Computed values

Calculations on ordered Ge0.6Si0.4 (R-3m, rhombohedral) ((0001) in-plane biaxial strain of +2.4%, no out-of-plane cell relaxation) with PBEsol yield an energy difference ΔE with respect to the unstrained lattice of 14.42 meV per atom and a direction-averaged in-plane stress σip (positive for tension) of 4.332 GPa.
With PBE, we obtain for HfTa2Nb2C5 (P-1, triclinic) (atomic ordering with P-1 symmetry) (remark: doubtful: it includes the strain energy of another functional's geometry) a ΔE relative to the Cm configuration of -0.887 meV per atom.
With HSE06@PBE, we obtain for ordered Ge1.5Si1.5N4 (R3, rhombohedral) a calculated Eg of 4.3 eV.
Measurements on In (I4/mmm) at ambient pressure find a volume of 26.02 Å³/atom (diffraction). With vdW-DF2, we obtain for In (Pmmn) (at 1 GPa) an atomic volume of 32 A^3/atom.
With PBE+D3(BJ), we obtain for rhombohedral MoS2 (ε_biax = +0.75% in the (0001) plane) an energy difference ΔE with respect to the unstrained lattice of 1.534 meV per atom and a direction-averaged in-plane stress σip (positive for tension) of 2.071 GPa.
With r2SCAN, we obtain for ordered Cd0.5Zn0.5O (Cm, monoclinic) (relaxed from Cm polymorph 2) a calculated Eg (direct) of 0.457 eV.
With r2SCAN, we obtain for GaAl2As3 (P3m1, trigonal) (ε_biax = +1% in the (11-20) plane) an energy difference ΔE with respect to the unstrained lattice of 2.256 meV per atom and a direction-averaged in-plane stress σip (positive for tension) of 1.598 GPa.
Calculations on SnWO5 (Pmn21, orthorhombic) (6 GPa) with PBEsol yield an a-axis length of 3.766 Å, a lattice constant b of 3.825 Å, a length of lattice vector c of 13.24 Å, a calculated density of 6.661 g/cc and an average nearest-neighbor distance of 1.874 Å.
Calculations on ordered MgGe0.5Si0.5N2 (P21, monoclinic) with PET-OMat-S (machine-learned potential) yield an atomic volume of 11 A^3/atom.
With LDA, we obtain for a sheet of TiTaS2Te2 (+2% biaxial strain in its plane) a density of states N(E) averaged over approximately EF ± 0.2 eV of 0.603 states/eV per atom, an energy difference ΔE with respect to the unstrained lattice of 7.144 meV per atom and a mean in-plane 2D stress (positive = tensile) of 1.672 N/m.
With PBE, we obtain for RuNiCu (I4mm) an atomic volume of 12 A^3/atom.
With PBE, we obtain for Rb2PtF6 (P-3m1, trigonal) an atomic volume of 18 A^3/atom.